DFT results

When RhMnLiO4 (space group Imma) is calculated with r2SCAN+U+rVV10 (remark: the magnetic order is undecided), the magnetic moment is 0.43 μB/atom.
When FeCaGe2O6 (space group C2/c) is calculated with r2SCAN+U, the magnetic moment is 0.00 μB/atom.
We ran r2SCAN on PdTlF3 (space group P6_3/mmc) and found that its magnetic moment is 0.00 μB/atom.
When FeCu3K2S4 (space group P4_2/nnm) is calculated with r2SCAN, the magnetic moment is 0.00 μB/atom.
When CoMn3Ge (space group P2_13) is calculated with r2SCAN, the magnetic moment is 0.00 μB/atom.
When CoNiKSe2 (space group C222) is calculated with r2SCAN+rVV10, the magnetic moment is 0.00 μB/atom.
We ran r2SCAN on Ta2O5 (space group C2/m) and found that its magnetic moment is 0.00 μB/atom.
When YLiSe2 (space group P3m1) is calculated with r2SCAN, the magnetic moment is 0.00 μB/atom.
When Au2La3RbO6 (space group R-3m) is calculated with HSE06, the magnetic moment is 0.00 μB/atom.
We ran r2SCAN+U on MoSi2O5(AsO4) (space group P21/c) and found that its magnetic moment is 0.00 μB/atom.
We ran optB86b-vdW on SeOCl4Br2 (space group P1) and found that its magnetic moment is 0.00 μB/atom.
We ran r2SCAN+U on VRb4O3Br2 (space group Cmcm) (remark: the magnetic order is undecided) and found that its magnetic moment is 0.10 μB/atom.
We ran r2SCAN+rVV10 on MnLaSb2 (space group P4/nmm) and found that its magnetic moment is 0.00 μB/atom.
When MnLaSbO (space group P4/nmm) is calculated with r2SCAN+U, the magnetic moment is 0.00 μB/atom.
When KRhF4 (space group C2/c) is calculated with r2SCAN, the magnetic moment is 0.00 μB/atom.
When AlRbO2 (space group I-42d) is calculated with r2SCAN, the magnetic moment is 0.00 μB/atom.
We ran r2SCAN on CrCaSb (space group P4/nmm) and found that its magnetic moment is 0.00 μB/atom.
We ran vdW-DF-cx on anhydrite-type NaClO4 and found that its magnetic moment is 0.00 μB/atom.
We ran r2SCAN on YAl3C3 (space group P63/mmc) and found that its magnetic moment is 0.00 μB/atom.
We ran r2SCAN+rVV10 on K4OBr2 (space group I4/mmm) and found that its magnetic moment is 0.00 μB/atom.
When RuTa5B4 (space group Pmmn) is calculated with PBE, the magnetic moment is 0.00 μB/atom.
When Cr2La2O5 (space group P4_2/m) is calculated with r2SCAN+U, the magnetic moment is 0.00 μB/atom.
When ordered Cs0.5K0.5CdCl3 (space group Fm-3m) is calculated with r2SCAN+rVV10, the magnetic moment is 0.00 μB/atom.
We ran r2SCAN on K2InBi (space group P41) and found that its magnetic moment is 0.00 μB/atom.
We ran r2SCAN+rVV10 on Mo2Tl3Br9 (space group P1) and found that its magnetic moment is 0.00 μB/atom.
We ran r2SCAN+rVV10 on Sr2CrOsO6 (space group Fm-3m) and found that its magnetic moment is 0.00 μB/atom. Experimentally, Sr2CrOsO6 (R-3) has a saturation moment per atom of 0.022 μB (polycrystal, 4.5 K, vibrating-sample magnetometry up to 35 T).
We ran r2SCAN+U on V3NbO6 (space group R-3) and found that its magnetic moment is 0.00 μB/atom.
We ran r2SCAN+rVV10 on BeNi6MnTe (space group Amm2) (remark: the magnetic order is undecided) and found that its magnetic moment is 0.70 μB/atom.
When orthorhombic-I HfO2 (space group Pbca) is calculated with r2SCAN, the magnetic moment is 0.00 μB/atom.
When FeO (space group P321) is calculated with r2SCAN+U, the magnetic moment is 0.00 μB/atom.
When AlAu2U (space group Pnma) is calculated with PBE, the magnetic moment is 0.00 μB/atom.
We ran r2SCAN on YAlH3F9 (space group R3) and found that its magnetic moment is 0.00 μB/atom.